Simulation summary

According to HISS, Sn₅S₆Se₄ in C2/m (remark: doubtful: the k-points may have missed a band edge, or a crossing of bands) has a computed band gap of 2.01 eV. As measured, SnS1.2Se0.8 (alloy, P-3m1) has an optical gap of 1.71 eV (300 K, piezoreflectance).
According to rev-vdW-DF2, the (100) surface of In₃GaAl₂N₆ (indium gallium aluminum nitride) in C2 (slab thickness = 14.9 Å) has a computed band gap of 0.81 eV.
At the HSE06 hybrid DFT level, the (100) surface of Cs₂PtHgBr₆ (cesium platinum mercury bromide) in I4/mmm (slab thickness = 11.7 Å) shows a computed band gap of 2.14 eV.
According to HSEsol, NaAuC₂ (sodium gold carbide) in P4/mmm has a computed band gap of 1.69 eV.
At the DFT (PBEsol) level, the Fe-Ir compound Fe₅Ir₇ in Cmmm (remark: not the ground state) shows a computed band gap of 0.00 eV.
According to MS0, the (11-20) surface of RbNbCl6 in R-3 (14.1 Å film) has a computed band gap of 2.60 eV.
At the PBEsol+DMFT level, a sheet of GeRhTe3 in R-3 (1 layer) shows a computed band gap of 0.54 eV.
At the HISS level, the Mg-Sc-Pd compound Mg₂Sc₃Pd₄ in P3̄m1 shows a computed band gap of 0.00 eV.
At the r2SCAN+D3(BJ) level, a two-dimensional crystal of Ge₂PtS₂Te₂ in C2/m (N = 3 layers) shows a computed band gap of 0.56 eV.
At the rMGGAC level, Mg₂HfO₄ (magnesium hafnium oxide) in C2/m shows a computed band gap of 4.73 eV.
At the HSE06 hybrid DFT level, the (100) surface of Ti-Pd-Au compound TiPd₂Au₄ in C2/m (slab thickness = 13.5 Å) shows a computed band gap of 0.00 eV.
According to r2SCAN+D3(BJ)-ATM, ZrPtSSe₃ in Pm has a computed band gap of 0.48 eV.
According to DFT (PBEsol), the (001) surface of Au-Cu-In compound Au₆Cu₅In in P2/m (slab thickness = 6.6 Å) has a computed band gap of 0.00 eV.
According to HSE06 hybrid DFT, NbTi₂Te₂Se₄ in C2/m has a computed band gap of 0.00 eV.
At the HSE06 hybrid DFT level, the (110) surface of Pt-Au-Zn compound Pt₂AuZn₃ in P4/mmm (slab thickness = 4.0 Å) shows a computed band gap of 0.00 eV.
According to DFT (PBEsol), YbSb₂O₄Br in P4/mmm (remark: 4f levels left out) has a computed band gap of 0.00 eV.